{"compound": "Rh4Co", "space_group": "I4/m", "system": "(110) surface, 4.2 Å film", "method": "DFT-PBEsol", "workfunction [eV]": 4.68}
{"compound": "(100) tetragonal Ge2NiTi surface", "space_group": "P4/nmm", "system": "7.4 Å thick layer", "method": "DFT-PBEsol", "workfunction [eV]": 4.41}
{"compound": "(001) tetragonal NbSbTi surface", "space_group": "P4/nmm", "system": "17.6 Å thick layer", "method": "DFT-r2SCAN", "workfunction [eV]": 3.76}
{"compound": "(0001) trigonal Mo3Nb2W4 surface", "space_group": "P-3m1", "system": "8.2 Å thick layer", "method": "DFT-r2SCAN", "workfunction [eV]": 4.11}
{"compound": "(110) Heusler Cu2GaSc surface", "system": "4.3 Å thick layer", "method": "DFT-r2SCAN", "workfunction [eV]": 3.72}
{"compound": "(100) tetragonal AuCuSi2Sr surface", "space_group": "I-4m2", "system": "8.5 Å thick layer", "method": "vdW-DF3-opt2", "workfunction [eV]": 4.07}
{"compound": "(001) tetragonal Pt2Th surface", "space_group": "I4/mmm", "system": "7.2 Å thick layer", "method": "DFT-r2SCAN", "workfunction [eV]": 3.54}
{"compound": "(101) D1a Ni4W surface", "system": "11.9 Å thick layer", "method": "r²SCAN+rVV10", "workfunction [eV]": 4.85}
{"compound": "(100) tetragonal MoW3 surface", "space_group": "P4/nmm", "system": "9.4 Å thick layer", "method": "DFT-PBEsol", "workfunction [eV]": 4.23}
{"compound": "Pd3In", "space_group": "P63/mmc", "system": "(0001) surface, 6.8 Å film", "method": "DFT-HSE06", "workfunction [eV]": 4.79}
{"compound": "Hf3TiBi4", "space_group": "Pmmn", "system": "sheet, 2 layers", "method": "r²SCAN+D3(BJ)", "workfunction [eV]": 4.43}
{"compound": "(100) tetragonal P3Pd4Sr2 surface", "space_group": "I-4m2", "system": "8.4 Å thick layer", "method": "r²SCAN+rVV10", "workfunction [eV]": 3.84}
{"compound": "orthorhombic GdTe3", "space_group": "Cmcm", "system": "two-dimensional crystal, thickness of 2 layers", "method": "rVV10", "workfunction [eV]": 5.07}
{"compound": "trigonal CoO8Re2", "space_group": "P-3m1", "system": "two-dimensional crystal, layer number N = 1", "method": "DFT (LDA)", "workfunction [eV]": 6.75}
{"compound": "(110) L21 AlPd2Sc surface", "system": "11.1 Å thick layer", "method": "r²SCAN+SOC", "workfunction [eV]": 3.95}
{"compound": "Mn3Co", "space_group": "I4/mmm", "system": "(100) surface, 8.7 Å film", "method": "DFT-PBEsol", "remark": "doubtful", "workfunction [eV]": 4.64}
{"compound": "YSc5P6", "space_group": "C2/m", "system": "(010) surface, 5.6 Å film", "method": "DFT-PBEsol", "workfunction [eV]": 4.32}
{"compound": "(101) tetragonal Al3Cu2Rh surface", "space_group": "P4/mmm", "system": "11.4 Å thick layer", "method": "DFT-r2SCAN", "workfunction [eV]": 4.38}
{"compound": "IrSi", "space_group": "P21/c", "system": "(100) surface, 16.8 Å film", "measured": "IrSi (Pnma): work function 5.08 eV (photoemission in UHV)", "method": "optPBE-vdW", "workfunction [eV]": 5.16}
{"compound": "(10-10) rhombohedral BaInRh2 surface", "space_group": "R-3m", "system": "4.0 Å thick layer", "method": "DFT-HSE06", "remark": "doubtful", "workfunction [eV]": 3.05}
{"compound": "MgTaIrZn", "space_group": "F-43m", "system": "(110) surface, 13.3 Å film", "method": "DFT (LDA)", "workfunction [eV]": 4.57}
{"compound": "(010) orthorhombic CHf3N2Nb surface", "space_group": "Imm2", "system": "11.3 Å thick layer", "method": "DFT-PBEsol", "workfunction [eV]": 3.24}
{"compound": "(10-10) hexagonal Cu4Ge2Mn3 surface", "space_group": "P-62m", "system": "12.0 Å thick layer", "method": "DFT-r2SCAN", "workfunction [eV]": 4.36}
{"compound": "(010) orthorhombic Cu5RuTi6 surface", "space_group": "Cmm2", "system": "6.5 Å thick layer", "method": "r²SCAN+rVV10", "workfunction [eV]": 4.32}
{"compound": "(110) cubic VW3 surface", "space_group": "Fm-3m", "system": "4.4 Å thick layer", "method": "DFT-PBEsol", "workfunction [eV]": 4.77}
{"compound": "(10-10) hexagonal AlAs2Hf6 surface", "space_group": "P-62m", "system": "18.8 Å thick layer", "method": "DFT-HSE06", "workfunction [eV]": 3.58}
{"compound": "(10-10) hexagonal CoInSc3 surface", "space_group": "P6_3/mmc", "system": "5.9 Å thick layer", "method": "DFT-r2SCAN", "workfunction [eV]": 3.65}
{"compound": "(0001) beta-Po surface", "system": "12.6 Å thick layer", "method": "HSE12", "workfunction [eV]": 4.50}
{"compound": "HfZrCoSi2", "space_group": "I-4m2", "system": "(100) surface, 5.7 Å film", "method": "DFT-r2SCAN", "remark": "doubtful", "workfunction [eV]": 3.94}
{"compound": "(001) tetragonal BNbV surface", "space_group": "I4/mmm", "system": "6.5 Å thick layer", "method": "MGGAC", "workfunction [eV]": 3.53}
{"compound": "AgCu4Al2", "system": "(100) film, about 8 Å thick (on the ordered crystal's own axes), with Ir for the outermost Ag", "method": "DFT-HSE06", "workfunction [eV]": 4.32}
{"compound": "(10-10) hexagonal FeMnSi surface", "space_group": "P-62m", "system": "16.4 Å thick layer", "method": "HSEsol", "remark": "doubtful", "workfunction [eV]": 4.41}